Simulation summary

- half-Heusler BiCoZr: DFT-r2SCAN volume 19.7 A^3/atom
- bcc W: PET-OMAD-S (machine-learned potential) volume 15.7 A^3/atom [expt.: volume = 15.85 Å³/atom (298 K, diffraction)]
- WMoS2Se2 (space group Cm): SevenNet-l3i5+D3(BJ) (machine-learned potential) volume 18.6 A^3/atom
- LaS (space group I4/mmm, tetragonal): WC volume 24.6 A^3/atom [expt.: LaS (Fm-3m): volume = 24.24 Å³/atom (diffraction)]
- HfSe<sub>6</sub>Zr<sub>2</sub> (space group R-3, rhombohedral): PBE+D3(BJ) volume 24.3 A^3/atom
- Bi<sub>2</sub>LaPb (space group P4/mmm, tetragonal): DFT-r2SCAN volume 31.3 A^3/atom
- fluorite-type CoSi<sub>2</sub> (space group Fm-3m, cubic): DFT-PBEsol volume 12.5 A^3/atom [expt.: volume = 12.87 Å³/atom (diffraction)]
- GeNiPtSi (space group P4mm, tetragonal): PET-OMat-S (machine-learned potential) volume 14.1 A^3/atom